Calculated properties

CdHgZnSe3 (P3m1)
functional: Stillinger-Weber (force field)
V/N: 26.0 Å3/atom

Si<sub>4</sub>TiZr<sub>3</sub> (Pm), uniaxial [010] strain of -1%
functional: r²SCAN
V/N: 16.9 Å3/atom

SnSi4C5 (I-4m2), -3% biaxial strain in the (100) plane
functional: GFN1-xTB (tight binding)
V/N: 11.1 Å3/atom

NbO<sub>8</sub>Zr<sub>3</sub> (I4/mmm)
functional: MACE-MPA-0 (machine-learned potential)
V/N: 11.2 Å3/atom

GeC7 (P-43m), +0.5% biaxial strain in the (001) plane
functional: PET-MAD-S 1.6+D3(BJ) (machine-learned potential)
V/N: 7.2 Å3/atom

OPb<sub>6</sub>S<sub>5</sub> (C2/m)
functional: SevenNet-0 (machine-learned potential)
V/N: 26.1 Å3/atom

antifluorite Mg<sub>2</sub>Sn (Fm-3m)
functional: r²SCAN
V/N: 25.6 Å3/atom
lab value: volume = 25.80 Å³/atom (diffraction)

Al4NSb3 (Cmmm)
functional: PET-OMat-S (machine-learned potential)
V/N: 19.4 Å3/atom

Ge<sub>2</sub>Si<sub>3</sub> (R3m), (0001) in-plane biaxial strain of +2.4%
functional: GGA-PBE
V/N: 22.5 Å3/atom

rock-salt HfN
functional: GGA-PBE
V/N: 11.6 Å3/atom
lab value: volume = 11.53 Å³/atom (diffraction)

Cd<sub>3</sub>S<sub>2</sub>Se (I-4m2)
functional: PET-OMat-S (machine-learned potential)
V/N: 27.4 Å3/atom

L12 MgAg3 (Pm-3m), +1% biaxial strain in the (001) plane
functional: GGA-PBEsol
V/N: 17.1 Å3/atom
lab value: unstrained MgAg3 (Pm-3m): volume = 17.34 Å³/atom (diffraction)

hcp Mg (P6<sub>3</sub>/mmc)
functional: MACE-MPA-0 (machine-learned potential)
V/N: 22.8 Å3/atom
lab value: volume = 23.79 Å³/atom (diffraction)

PbSeSnTe (P4/mmm), uniaxial [110] strain of +1%
functional: PET-MAD-S 1.6 (machine-learned potential)
V/N: 31.7 Å3/atom

CdHgTe2 (P3m1)
functional: GGA-PBE
V/N: 37.2 Å3/atom

CrMoO6 (P4/mmm)
functional: SevenNet-0 (machine-learned potential)
V/N: 13.4 Å3/atom

cubic Laves phase HfW<sub>2</sub>
functional: GGA-PBE
V/N: 18.4 Å3/atom
lab value: volume = 18.28 Å³/atom (diffraction)

Al<sub>4</sub>C<sub>4</sub>Ti (P-3m1), uniaxial [1-100] strain of +1%
functional: GGA-PBE
V/N: 11.3 Å3/atom

Si3CGe2 (Imm2), +3% biaxial strain in the (001) plane
functional: GFN1-xTB (tight binding)
V/N: 18.7 Å3/atom

D022 NbPd<sub>3</sub> (I4/mmm), (100) in-plane biaxial strain of +1.2%
functional: r²SCAN
V/N: 15.4 Å3/atom
lab value: unstrained NbPd3 (I4/mmm): volume = 15.01 Å³/atom (diffraction)

Ge2BiSb3Se8 (R3m)
functional: rev-vdW-DF2
V/N: 26.3 Å3/atom

InSb (Pmmn), uniaxial [100] strain of -1.5%
functional: PET-OMAD-S (machine-learned potential)
V/N: 26.5 Å3/atom
lab value: unstrained InSb (F-43m): volume = 33.98 Å³/atom (diffraction)

InN<sub>4</sub>Sc<sub>3</sub> (C2/c)
functional: GGA-PBEsol
V/N: 11.5 Å3/atom

TiSiGe (C2/m)
functional: revTPSS
remark: doubtful: the result may have an error that comes from the set-up or the analysis
V/N: 14.5 Å3/atom

Hf<sub>3</sub>N<sub>7</sub>Ti<sub>4</sub> (R-3m), (0001) in-plane biaxial strain of -0.8%
functional: GGA-PBE
V/N: 10.4 Å3/atom

Al<sub>3</sub>In<sub>3</sub>Ni<sub>4</sub> (P2/m), uniaxial [100] strain of +1.2%
functional: GGA-PBE
V/N: 16.1 Å3/atom

half-Heusler CoSbTi (F-43m), (111) in-plane biaxial strain of -2%
functional: GGA-PBEsol
V/N: 16.0 Å3/atom

CuAgGa2Se4 (I-4)
functional: SevenNet-l3i5 (machine-learned potential)
V/N: 24.2 Å3/atom

Sn2Ge3Te5 (C2/m), +1.5% biaxial strain in the (001) plane
functional: MACE-MPA-0 (machine-learned potential)
V/N: 29.7 Å3/atom

W3Re (P4/mmm)
functional: PET-OMat-S (machine-learned potential)
V/N: 15.9 Å3/atom

hexagonal close-packed Ti, (0001) in-plane biaxial strain of +1%
functional: MACE-MPA-0 (machine-learned potential)
V/N: 17.5 Å3/atom
lab value: unstrained Ti (P63/mmc): volume = 17.66 Å³/atom (diffraction)

Nb2CAs MAX phase (P63/mmc)
functional: MACE-MPA-0 (machine-learned potential)
V/N: 14.6 Å3/atom